{"formula": "GeSiO4", "sg": "P21, No. 4", "xc": "r²SCAN", "B0 [GPa]": 18}
{"formula": "Os3Ge4As3", "sg": "Im-3m, No. 229", "xc": "r²SCAN", "B0 [GPa]": 177}
{"formula": "Zr3Ir3SiP2", "sg": "Pnma, No. 62", "xc": "r²SCAN", "B0 [GPa]": 227}
{"formula": "PdHfTi2S6", "sg": "P312, No. 149", "xc": "r²SCAN", "B0 [GPa]": 69}
{"formula": "Sc4NbC4", "sg": "C2/m, No. 12", "xc": "r²SCAN", "B0 [GPa]": 154}
{"formula": "Ti3W2C4N", "sg": "P63mc, No. 186", "xc": "r²SCAN", "B0 [GPa]": 323}
{"formula": "Ba4ZnInNb2O12", "sg": "P4/mmm, No. 123", "xc": "r²SCAN", "B0 [GPa]": 138}
{"formula": "NiRh3", "sg": "Pm-3m, No. 221", "xc": "r²SCAN", "B0 [GPa]": 255}
{"formula": "W8TcSi", "sg": "P4mm, No. 99", "xc": "r²SCAN", "B0 [GPa]": 308}
{"formula": "NiHg4", "sg": "Im-3m, No. 229", "xc": "r²SCAN+rVV10", "B0 [GPa]": 76}
{"formula": "2H-tungsten(IV) telluride", "sg": "P63/mmc, No. 194", "xc": "r²SCAN", "B0 [GPa]": 28}
{"formula": "ScTi2N3", "sg": "P4/nmm, No. 129", "xc": "r²SCAN", "B0 [GPa]": 260}
{"formula": "Co2OsGe2As4", "sg": "P21/c, No. 14", "xc": "r²SCAN", "B0 [GPa]": 150}
{"formula": "CsGa4O(OH)3F8", "sg": "Cm, No. 8", "xc": "r²SCAN", "B0 [GPa]": 73}
{"formula": "P2O5", "sg": "P321", "xc": "r²SCAN", "B0 [GPa]": 139, "experiment": "P2O5 (amorphous): bulk modulus 24.8 GPa (293 K)"}
{"formula": "Li2Zr3Sn3N", "sg": "P63/mcm, No. 193", "xc": "PBEsol", "B0 [GPa]": 97}
{"formula": "TaNi7P2", "sg": "I4/mmm, No. 139", "xc": "r²SCAN", "B0 [GPa]": 215}
{"formula": "GaTa52Se27", "sg": "P1", "xc": "r²SCAN+D4", "B0 [GPa]": 60}
{"formula": "Ca3MoO6", "sg": "R-3, No. 148", "xc": "PBEsol", "B0 [GPa]": 115}
{"formula": "ScTi3Pt3AuGe4", "sg": "Pmm2, No. 25", "xc": "PBEsol", "B0 [GPa]": 149}
{"formula": "high-temperature monoclinic bismuth orthophosphate", "xc": "r²SCAN+rVV10", "B0 [GPa]": 73, "experiment": "BiPO4 (monazite-type monoclinic (phase II), P21/c): bulk modulus 101 GPa (300 K, high-pressure powder XRD)"}
{"formula": "BaSr2Sc6Zr6Sb6S3", "sg": "Immm", "xc": "r²SCAN", "B0 [GPa]": 76}
{"formula": "Mn4VN5", "sg": "I4/m, No. 87", "xc": "r²SCAN", "B0 [GPa]": 229}
{"formula": "Ni5Be4Si2", "sg": "Immm, No. 71", "xc": "r²SCAN", "B0 [GPa]": 187}